{"compound": "PbZnSe2", "space_group": "P63mc, no. 186", "method": "WC", "remark": "doubtful: it includes the strain energy of another functional's geometry", "formation energy [eV per atom]": -0.43}
{"compound": "Heusler LaAu2In", "space_group": "Fm-3m, no. 225", "method": "SevenNet-l3i5 (machine-learned potential)", "volume [Å³ per atom]": 23.8}
{"compound": "RuCo2Si6", "space_group": "P-3m1, no. 164", "method": "r2SCAN", "density of states within about 0.2 eV of the Fermi level [states/eV per atom]": 0.316}
{"compound": "Sc2Fe17C3", "space_group": "R-3m, no. 166", "method": "PET-OMat-S (machine-learned potential)", "remark": "without LO-TO splitting", "highest zone-center phonon frequency [cm⁻¹]": 717}
{"compound": "SnGeO4", "space_group": "Pnc2, no. 30", "method": "revTPSS", "theoretical smallest direct gap [eV]": 1.640}
{"compound": "KLaSn2O6", "space_group": "P4/mmm, no. 123", "method": "PBE", "remark": "without LO-TO splitting", "highest zone-center phonon frequency [cm⁻¹]": 704}
{"compound": "Pb2HfZrO6", "space_group": "Fm-3m, no. 225", "method": "PBEsol", "mean electron effective mass [electron masses]": 0.27}
{"compound": "BiIn2SbTe6", "system": "two-dimensional (2D) nanosheet, uniaxially strained by +2% along a shortest lattice vector", "method": "MACE-MPA-0 (machine-learned potential)", "energy relative to the unstrained cell [meV/atom]": 1.575, "uniaxial stress, positive in tension [N/m]": 0.097}
{"compound": "RbKTe3", "space_group": "Cmc21, no. 36", "method": "MACE-MPA-0 (machine-learned potential)", "formation energy [eV per atom]": -0.74}
{"compound": "polar orthorhombic hafnium dioxide", "space_group": "Pca21, no. 29", "system": "(001) in-plane biaxial strain of +2%, no out-of-plane cell relaxation", "method": "PBEsol", "theoretical smallest direct gap [eV]": 4.550, "lab value": "unstrained HfO2 (monoclinic, P21/c): smallest direct gap = 5.61 eV (powder, 300 K, diffuse reflectance)"}
{"compound": "O3-sodium cobalt oxide", "space_group": "R-3m, no. 166", "system": "external pressure of 10 GPa", "method": "PBE", "remark": "without LO-TO splitting", "highest zone-center phonon frequency [cm⁻¹]": 593, "lab value": "NaCoO2 (R-3m) at ambient pressure: highest zone-centre phonon = 586 cm⁻¹ (powder, Raman scattering)"}
{"compound": "pirquitasite (silver zinc tin sulfide)", "space_group": "I-4, no. 82", "method": "r²SCAN+rVV10", "theoretical band gap [eV]": 0.92}
{"compound": "O3-NaRhO2", "system": "under biaxial strain of +0.75% in the (0001) plane", "method": "PBEsol", "energy relative to the unstrained cell [meV/atom]": 1.015, "mean in-plane stress, positive in tension [GPa]": 2.288}
{"compound": "trigonal selenium", "space_group": "P3221, no. 154", "method": "PBE+D3(BJ)", "mean electron effective mass [electron masses]": 0.10}
{"compound": "Ga3AlAs4", "space_group": "Pmm2, no. 25", "system": "uniaxially strained by +2% along [100]", "method": "PBEsol", "longest distance from As to its first shell of neighbours [Å]": 2.471, "mean transverse strain [%]": -0.484}
{"compound": "SnSi7", "space_group": "P-43m, no. 215", "system": "cell parameters taken from GeSi7", "method": "GFN1-xTB (tight binding)", "bulk modulus [GPa]": 100}
{"compound": "NiCu2Al", "space_group": "R-3m", "method": "PET-OMat-S (machine-learned potential)", "bulk modulus [GPa]": 138}
{"compound": "hexagonal rubidium antimonide", "method": "r2SCAN", "volume [Å³ per atom]": 49.4}
{"compound": "Zr3Ta3Ga4", "space_group": "Amm2, no. 38", "system": "under biaxial strain of +1.6% in the (001) plane", "method": "PBE", "density of states within about 0.2 eV of the Fermi level [states/eV per atom]": 0.769, "energy relative to the unstrained cell [meV/atom]": 7.622, "mean in-plane stress, positive in tension [GPa]": 4.122}
{"compound": "indium(I) iodide", "space_group": "Cmcm, no. 63", "method": "GW (G₀W₀@PBE)", "theoretical smallest direct gap [eV]": 1.611}
{"compound": "NbGeSiO6", "space_group": "P2, no. 3", "method": "r2SCAN", "mean distance from the Nb site to its 4 nearest neighbours [Å]": 1.898}
{"compound": "CeOSe", "space_group": "F-43m", "method": "MACE-MPA-0 (machine-learned potential)", "volume [Å³ per atom]": 21.5}
{"compound": "HgZnSe2", "space_group": "P3m1", "system": "+1% biaxial strain in the (0001) plane", "method": "PBEsol", "theoretical band gap [eV]": 0.00}
{"compound": "beta-NaFeO2-type zinc germanium nitride", "method": "PET-MAD-S 1.6 (machine-learned potential)", "volume [Å³ per atom]": 11.3, "lab value": "volume = 11.40 Å³/atom (diffraction)"}